Computed values

According to r2SCAN, MgAl₂GeO₆ (P2₁/c, No. 14) has an average volume per atom of 10.1 Å³/atom.

At the HSE06 level, HgAs₂ (P4₁2₁2, No. 92) shows an average volume per atom of 27.4 Å³/atom.

At the r2SCAN+rVV10 level, IrSb₂O₅ (Cc, No. 9) shows an average volume per atom of 12.3 Å³/atom.

According to r2SCAN, Mn₄Rh₃Pt (I4/mmm, No. 139) has an average volume per atom of 13.9 Å³/atom.

At the r2SCAN+rVV10 level, Mn₅PtAs₂ (C2, No. 5) shows an average volume per atom of 15.4 Å³/atom.

According to r2SCAN, SrLa₂NiTe₅ (P4/nmm, No. 129) has an average volume per atom of 31.2 Å³/atom.

According to r2SCAN+U, Ni₄Fe₂O₁₁ (R3m, No. 160) has an average volume per atom of 10.8 Å³/atom.

At the r2SCAN+rVV10 level, IrTaO₅ (P2₁/c, No. 14) shows an average volume per atom of 11.3 Å³/atom.

At the r2SCANh level, AuRhO₂ (R-3m, No. 166) shows an average volume per atom of 12.6 Å³/atom.

According to r2SCAN, Ta₂VN₅ (Pbca, No. 61) has an average volume per atom of 12.2 Å³/atom.

According to r2SCAN, CaMgFeTe3 (P-1) has an average volume per atom of 31.2 Å³/atom.

According to r2SCAN, LuMoO3 (P-1) has an average volume per atom of 11.9 Å³/atom.

At the r2SCAN level, Ca₃Hf₂Ge (Fd-3m, No. 227) shows an average volume per atom of 28.7 Å³/atom.

According to r2SCAN+U, CuFeSc₂O₆ (Ibca, No. 73) has an average volume per atom of 11.2 Å³/atom.

According to r2SCAN, AuIrO₄ (R-3, No. 148) has an average volume per atom of 12.3 Å³/atom.

At the r2SCAN level, Ca3Hf2O7 (Cmc21) shows an average volume per atom of 13.3 Å³/atom.

At the r2SCAN+rVV10 level, TeSeO4 (P21) shows an average volume per atom of 14.5 Å³/atom. In the lab, TeSeO4 (P1) shows a volume of 15.14 Å³/atom (diffraction).

According to r2SCAN+rVV10, silicon disulfide (P2₁/c, No. 14) has an average volume per atom of 22.9 Å³/atom. Experimentally, SiS2 (I-42d) has a volume of 21.34 Å³/atom (diffraction).

At the r2SCAN level, Cu₄MgSc₄Ti₂S₁₂ (R-3m, No. 166) shows an average volume per atom of 18.3 Å³/atom.

According to r2SCAN, MnFe (R-3m, No. 166) has an average volume per atom of 13.2 Å³/atom.

According to r2SCAN+rVV10, In2GeTe4 (P-3m1) has an average volume per atom of 34.4 Å³/atom.

According to r2SCANh, CuO (Cccm) has an average volume per atom of 9.7 Å³/atom. When CuO (C2/c) is measured, the volume is 10.13 Å³/atom (diffraction).

According to r2SCAN+rVV10, MgSnSe (P3m1, No. 156) has an average volume per atom of 29.6 Å³/atom.

According to r2SCAN+U, AlVBO₅ (P2₁/c, No. 14) has an average volume per atom of 8.8 Å³/atom.

According to r2SCAN+rVV10, Bi₂MnHfS₆ (Pbcn, No. 60) has an average volume per atom of 22.1 Å³/atom.

According to r2SCAN, titanium difluoride (P4₂/mnm, No. 136) has an average volume per atom of 13.1 Å³/atom. In experiments on TiF2 (Fm-3m), the volume is 11.42 Å³/atom (diffraction).

According to r2SCAN, La₂MgIn (Fm-3m, No. 225) has an average volume per atom of 31.1 Å³/atom.

According to r2SCAN, Ba₂Sb₂Te₅ (Pbam, No. 55) has an average volume per atom of 36.7 Å³/atom.

At the r2SCAN level, Y2Zn2O5 (Pca21) shows an average volume per atom of 13.2 Å³/atom.

At the r2SCAN level, MoNi₄ (I4/m, No. 87) shows an average volume per atom of 11.3 Å³/atom. Measurements on MoNi4 (I4/m) find a volume of 11.66 Å³/atom (diffraction).

At the r2SCAN level, LiCrO3 (R3c) shows an average volume per atom of 9.1 Å³/atom.

At the r2SCAN+rVV10 level, BaMgTe2 (I4/mcm) shows an average volume per atom of 33.0 Å³/atom.